* cubic caesium lead chloride (Pm-3m): MS2 volume per atom 36.4 Å3/atom [experimental value: volume = 35.22 Å³/atom (diffraction)]